First-principles data

Within DFT-LDA, In$_4$Ga$_4$P$_5$As$_3$ (space group P1) is found to have a hole eff. mass (directional harmonic avg.) of 0.107 m0.
Pt$_2$Ge (space group P6$_3$/mmc) (at p = 15 GPa) was studied in GGA-PBEsol, where its V/N equals 14.3 Å³/atom.
Within PBE+D3(BJ), ordered In$_{0.75}$Ga$_{0.25}$Se (space group P3m1) ([1$\bar{1}$00] axis strained uniaxially by -1%) is found to have an a of 3.936 Å, a cell length c of 16.63 Å, a ρ$_{calc}$ of 5.399 g cm⁻³, an average nearest-neighbor distance of 2.610 Å, a shortest In–neighbor distance in the first coordination shell of 2.626 Å and a longest In bond length in the first coordination shell of 2.789 Å.
CsCl-type CsAu was studied in WC, where its calculated bandgap energy equals 1.04 eV. Measurements on CsAu (Pm-3m) find a band gap of 2.5 eV.
A sheet of In2PBr (+2.4% biaxial strain in its plane) was studied in PBE+D3(BJ), where its E$_{strain}$ equals 7.052 meV per atom and its mean in-plane stress (σ$_{xx}$ + σ$_{yy}$)/2 (negative in compression) equals 1.706 N/m.
Zn4HfGeSi2N8 (space group P1) was studied in GGA-PBE, where its m$_e$* equals 0.30 m0.
Na$_2$CuP (space group Cmcm) ([100] axis strained uniaxially by -1.2%) was studied in GGA-PBEsol, where its m$_e$* equals 0.24 m0.
Within EAM (force field), TaW$_5$Mo$_2$ (space group Pm) (biaxially strained by -1% in the (010) plane) is found to have a V/N of 15.9 Å³/atom.
Within optB88-vdW, ZrNbCrN3 (space group Imm2) is found to have a DOS within ~0.2 eV of E$_F$ of 0.463 states/eV per atom, an electron spin polarization in an energy window around E$_F$ of 10.79 % and a highest spin moment of any atom of 2.370 Bohr magnetons.
PtPdSnSi (space group Pmc2$_1$) was studied in GGA-PBEsol, where its formation enthalpy equals -0.55 eV per atom.
NbW$_3$C$_2$N$_2$ (space group Pmm2) (biaxially strained by -1% in the (001) plane) was studied in r2SCAN meta-GGA, where its longest C bond length in the first coordination shell equals 2.228 Å and its out-of-plane strain normal to (001) equals 0.555 %.
ordered PbS$_{0.5}$Se$_{0.5}$ (space group C2/m) was studied in GGA-PBEsol, where its V/N equals 27.0 Å³/atom.
Sb$_2$Se$_8$I (space group I422) was studied in GGA-PBEsol (remark: doubtful: it includes the strain energy of another functional's geometry), where its formation enthalpy equals 0.04 eV per atom.
Ta$_2$V$_3$Ge (space group P6$_3$/mmc) was studied in GGA-PBE, where its formation enthalpy equals -0.25 eV per atom.
V$_4$N (space group Pm$\bar{3}$m) was studied in r2SCAN meta-GGA, where its DOS within ~0.2 eV of E$_F$ equals 1.178 states/eV per atom.
Within PW91, L10 NiFe (space group P4/mmm) is found to have a magnetic moment per atom of 1.62 μ_B/atom. In the lab, Fe0.5Ni0.5 (alloy, Fm-3m) shows a saturation moment per atom of 1.56 μB (single crystal, 300 K, disordered, volume magnetization).